[r2SCAN] Rb2PdF6 in Fm-3m: gap slope with pressure = -26.5 meV/GPa, calculated gap slope with log volume = 0.53 eV, calculated least direct gap slope with log volume = 0.53 eV, hydrostatic bulk modulus = 20.0 GPa
[r²SCAN+rVV10] BaYAuSe2S in Cmcm: gap slope with pressure = -26.4 meV/GPa, calculated gap slope with log volume = 1.53 eV, hydrostatic bulk modulus = 57.8 GPa
[r²SCAN+rVV10] monoclinic C12H12Cl4Cu2N6 in C2/c, no. 15: gap slope with pressure = -23.6 meV/GPa, calculated gap slope with log volume = 0.24 eV, calculated least direct gap slope with log volume = 0.13 eV, log moment slope with log volume = 0.04, hydrostatic bulk modulus = 10.1 GPa
[r²SCAN+rVV10] triclinic Tb6RhBr10 in P-1, no. 2 (remark: 4f levels left out; 4f moments left out): gap slope with pressure = -52.4 meV/GPa, calculated gap slope with log volume = 1.13 eV, calculated least direct gap slope with log volume = 0.96 eV, log moment slope with log volume = 0.27, hydrostatic bulk modulus = 21.6 GPa
[r2SCAN] scheelite-type potassium perruthenate: gap slope with pressure = -12.8 meV/GPa, calculated gap slope with log volume = 0.33 eV, calculated least direct gap slope with log volume = 0.13 eV, log moment slope with log volume = 0.10, hydrostatic bulk modulus = 25.6 GPa
[r²SCAN+U] monoclinic Ni2Pt3O8 in C2/m, no. 12: gap slope with pressure = 15.1 meV/GPa, calculated gap slope with log volume = -2.05 eV, calculated least direct gap slope with log volume = -1.94 eV, log moment slope with log volume = 0.04, hydrostatic bulk modulus = 135 GPa
[r2SCAN] Ca3In2Si3O12 garnet: gap slope with pressure = 50.0 meV/GPa, calculated gap slope with log volume = -7.15 eV, calculated least direct gap slope with log volume = -7.36 eV, hydrostatic bulk modulus = 143 GPa
[r²SCAN+U] CoGaCrO4 in P4122: gap slope with pressure = -0.2 meV/GPa, calculated gap slope with log volume = 0.03 eV, calculated least direct gap slope with log volume = 0.68 eV, log moment slope with log volume = 0.19, hydrostatic bulk modulus = 195 GPa
[r²SCAN+U] V6O7F5 in P1: gap slope with pressure = -15.7 meV/GPa, calculated gap slope with log volume = 2.62 eV, log moment slope with log volume = 0.07, hydrostatic bulk modulus = 166 GPa
[r²SCAN+U+rVV10] MnSO3·3H2O in P212121: gap slope with pressure = 34.2 meV/GPa, calculated gap slope with log volume = -1.62 eV, calculated least direct gap slope with log volume = -1.60 eV, log moment slope with log volume = 0.01, hydrostatic bulk modulus = 47.5 GPa
[r²SCAN+rVV10] monoclinic Cd3Tl2Sb3 in C2/m, no. 12: gap slope with pressure = 24.2 meV/GPa, calculated gap slope with log volume = -1.04 eV, calculated least direct gap slope with log volume = -1.80 eV, hydrostatic bulk modulus = 43.0 GPa
[r²SCAN+rVV10] orthorhombic Cs3Bi5Cu2S10 in Pnnm, no. 58: gap slope with pressure = 33.3 meV/GPa, calculated gap slope with log volume = -1.13 eV, hydrostatic bulk modulus = 33.9 GPa
[r2SCAN] tetragonal K2Na(NH2)3 in P4_2/m, no. 84: gap slope with pressure = 129 meV/GPa, calculated gap slope with log volume = -2.31 eV, calculated least direct gap slope with log volume = -2.49 eV, hydrostatic bulk modulus = 18.0 GPa
[r2SCAN] monoclinic CaY2F8 in Cm, no. 8: gap slope with pressure = 34.6 meV/GPa, calculated gap slope with log volume = -2.68 eV, calculated least direct gap slope with log volume = -1.56 eV, hydrostatic bulk modulus = 77.5 GPa
[r2SCAN] monoclinic K2Na2IrO4 in P2_1/c, no. 14: gap slope with pressure = -13.2 meV/GPa, calculated gap slope with log volume = 0.67 eV, calculated least direct gap slope with log volume = 0.68 eV, log moment slope with log volume = 0.07, hydrostatic bulk modulus = 51.0 GPa
[r²SCAN+rVV10] trigonal InSnS3 in P-31m, no. 162: gap slope with pressure = -85.5 meV/GPa, calculated gap slope with log volume = 2.11 eV, calculated least direct gap slope with log volume = 0.21 eV, hydrostatic bulk modulus = 24.7 GPa
[r²SCAN+rVV10] monoclinic C7H7NO6Zn in C2/c, no. 15: gap slope with pressure = -170 meV/GPa, calculated gap slope with log volume = 3.99 eV, calculated least direct gap slope with log volume = 4.36 eV, hydrostatic bulk modulus = 23.4 GPa
[r2SCAN] cubic Sr2YAsO6 in Fm-3m, no. 225: gap slope with pressure = 63.2 meV/GPa, calculated gap slope with log volume = -10.1 eV, hydrostatic bulk modulus = 159 GPa
[r2SCAN] monoclinic CaZnSi2O6 in C2/c, no. 15: gap slope with pressure = 30.1 meV/GPa, calculated gap slope with log volume = -2.46 eV, calculated least direct gap slope with log volume = -4.91 eV, hydrostatic bulk modulus = 81.5 GPa; vs expt.: bulk modulus = 109.6 GPa (single crystal, high-pressure single-crystal X-ray diffraction)
[r²SCAN+rVV10] trigonal zinc tetracyanoborate (ZnB2C8N8) in P-3m1, no. 164: gap slope with pressure = -136 meV/GPa, calculated gap slope with log volume = 2.85 eV, calculated least direct gap slope with log volume = 2.67 eV, hydrostatic bulk modulus = 21.0 GPa
[r²SCAN+U+rVV10] rhombohedral CaMn3Cl8 in R-3m, no. 166: gap slope with pressure = -64.6 meV/GPa, calculated gap slope with log volume = 1.29 eV, calculated least direct gap slope with log volume = 1.29 eV, log moment slope with log volume = 0.01, hydrostatic bulk modulus = 19.9 GPa
[r²SCAN+U] Ba4YMo3O12 in Immm: gap slope with pressure = -17.4 meV/GPa, calculated gap slope with log volume = 2.74 eV, log moment slope with log volume = 0.43, hydrostatic bulk modulus = 157 GPa
[r²SCAN+U] trirutile cobalt tantalate: gap slope with pressure = -8.9 meV/GPa, calculated gap slope with log volume = 1.83 eV, calculated least direct gap slope with log volume = 1.10 eV, log moment slope with log volume = 0.07, hydrostatic bulk modulus = 206 GPa
[r²SCAN+rVV10] orthorhombic La2AuGaTe5 in Cmc2_1, no. 36: gap slope with pressure = -89.6 meV/GPa, calculated gap slope with log volume = 3.73 eV, calculated least direct gap slope with log volume = 3.64 eV, hydrostatic bulk modulus = 41.6 GPa